First-principles data

Within revTPSS, a sheet of MoSeTe in P-3m1 (1 layer) is found to have a theoretical band-gap energy of 1.34 eV.
Within DFT (PBEsol), a (11-20)-oriented RhCo surface in P-6m2, hexagonal (5.3 Å film) is found to have a theoretical band-gap energy of 0.00 eV.
Within RPBE, GaAl5As6 in Pmm2, orthorhombic is found to have a theoretical band-gap energy of 1.36 eV.
Within HSE06@PBE, GeS2 in P42/nmc is found to have a theoretical band-gap energy of 2.10 eV. In the lab, GeS2 (amorphous) shows an optical gap of 3.07 eV.
Within HSE06+D3(BJ), Li4AuCuSb2 in R3m, rhombohedral is found to have a theoretical band-gap energy of 0.55 eV.
tetragonal thallium indium ditelluride was studied in DFT-LDA, where its theoretical band-gap energy equals 0.47 eV. Measurements on it find a band gap of 0.86 eV (indirect).
A 2D form of boron nitride in P-6m2, hexagonal (1 layer) was studied in r2SCAN+rVV10, where its theoretical band-gap energy equals 5.19 eV. Experimentally, BN (P-6m2) has an optical gap of 5.83 eV (film, 1 layer, UV-vis absorption).
A 2D form of InGaTe2 in P63mc, hexagonal (3 layers) was studied in DFT-LDA, where its theoretical band-gap energy equals 0.55 eV.
Within DFT (PBEsol), the (0001) surface plane of gray antimony (Sb) (3.7 Å film) is found to have a theoretical band-gap energy of 0.92 eV. As measured, bulk Sb (amorphous) has a band gap of 0.1 eV.
a (001)-oriented α-cristobalite silica surface in P41212, tetragonal (10.6 Å film) was studied in HSE06@PBE, where its theoretical band-gap energy equals 5.65 eV. In experiments on bulk SiO2 (hexagonal, P3121), the band gap is 8.9 eV (direct).
A sheet of MoW3S8 in R3m (2 layers) was studied in PBE0@PBE, where its theoretical band-gap energy equals 2.53 eV. Experimentally, Mo0.25W0.75S2 (R3m) has a band gap of 2.27 eV (nanostructure, 1 layer, 295 K, scanning tunnelling spectroscopy).
a (110)-oriented zinc blende SiGe surface in F-43m, cubic (11.8 Å film, hydrogen-capped) was studied in PBE0@PBE, where its theoretical band-gap energy equals 2.21 eV. As measured, Si0.5Ge0.5 (alloy, amorphous) has an optical gap of 1.45 eV (film, hydrogenated a-Si,Ge:H, about 50 at.% Ge, glow discharge, Tauc plot).